First-principles data

Formula	Space group	Functional	Result	measured
KCO	I4/mmm, tetragonal	r2SCAN meta-GGA	high-frequency relative permittivity 2.62; lowest zone-centre optical mode frequency 52 cm⁻¹; top of the phonon spectrum at Γ with the LO–TO correction applied 2289 cm⁻¹	-
cubic CsSnCl3	Pm-3m	r2SCAN meta-GGA	high-frequency relative permittivity 5.19	-
Li2BiInS4	Imma	r2SCAN meta-GGA	high-frequency relative permittivity 7.38; lowest optical phonon frequency 50 cm⁻¹; top of the phonon spectrum at Γ with the LO–TO correction applied 329 cm⁻¹; highest principal index of refraction 2.78; average Born effective charge of In 3.51 e	-
beta-V2O5	P2_1/m, monoclinic	r2SCAN meta-GGA	high-frequency relative permittivity 6.11	V2O5 (Pmmn): electronic permittivity 4
Tc5ZnGa3Si6	C2, monoclinic	r2SCAN meta-GGA	high-frequency relative permittivity 21.68; lowest zone-centre optical mode frequency 96 cm⁻¹; top of the phonon spectrum at Γ with the LO–TO correction applied 475 cm⁻¹	-
cubic SrF2	-	r2SCAN meta-GGA	high-frequency relative permittivity 2.16; lowest optical phonon frequency 221 cm⁻¹; highest vibrational frequency 388 cm⁻¹	electronic permittivity 2.07 (fluorite)
Hg(SCN)Cl	Pnma, orthorhombic	r2SCAN meta-GGA	high-frequency relative permittivity 3.80	-
ZnPt(CN)4	Cccm, orthorhombic	r2SCAN meta-GGA	high-frequency relative permittivity 2.94; lowest zone-centre optical mode frequency 19 cm⁻¹; top of the phonon spectrum at Γ with the LO–TO correction applied 2281 cm⁻¹	-
K2Ge(IO3)6	P3, trigonal	r2SCAN meta-GGA	high-frequency relative permittivity 3.13; lowest zone-centre optical mode frequency 49 cm⁻¹; top of the phonon spectrum at Γ with the LO–TO correction applied 860 cm⁻¹; average frequency ω_avg of the polar lattice vibrations 109 cm⁻¹	-
Na3CaW4O7N5	P1	r2SCAN meta-GGA	high-frequency relative permittivity 7.03	-
paratellurite (TeO2)	-	HSE06 hybrid DFT	high-frequency relative permittivity 4.55; lowest zone-centre optical mode frequency 57 cm⁻¹; top of the phonon spectrum at Γ with the LO–TO correction applied 832 cm⁻¹	electronic permittivity 5.38 (alpha, tetragonal paratellurite, single crystal, along c, 300 K, FT-IR reflectance)
Li2Si3O7	Cmc2_1, orthorhombic	r2SCAN meta-GGA	high-frequency relative permittivity 2.42	-